{"compound": "Ga3Si5P2", "space_group": "R-3m", "system": "no spin", "method": "r²SCAN", "cell volume per atom [Å³ per atom]": 21}
{"compound": "CsSbB2O6", "space_group": "Pna2_1", "method": "r²SCAN", "cell volume per atom [Å³ per atom]": 14}
{"compound": "In2TaCl6 (indium tantalum chloride)", "space_group": "I4/mmm", "method": "r2SCAN+rVV10", "cell volume per atom [Å³ per atom]": 26}
{"compound": "BaBr2", "space_group": "Pca21", "method": "r²SCAN", "cell volume per atom [Å³ per atom]": 39, "lab value": "BaBr2 (Pnma): volume = 33.90 Å³/atom (diffraction)"}
{"compound": "ZrTe2I2", "space_group": "C2/m", "method": "r2SCAN+rVV10", "cell volume per atom [Å³ per atom]": 35}
{"compound": "ScSeI", "space_group": "Pmmn", "method": "r2SCAN+rVV10", "cell volume per atom [Å³ per atom]": 31}
{"compound": "LaBC5", "space_group": "Amm2", "method": "r²SCAN", "cell volume per atom [Å³ per atom]": 11}
{"compound": "NbCl2F2", "space_group": "Immm", "method": "r2SCAN+D4", "cell volume per atom [Å³ per atom]": 20}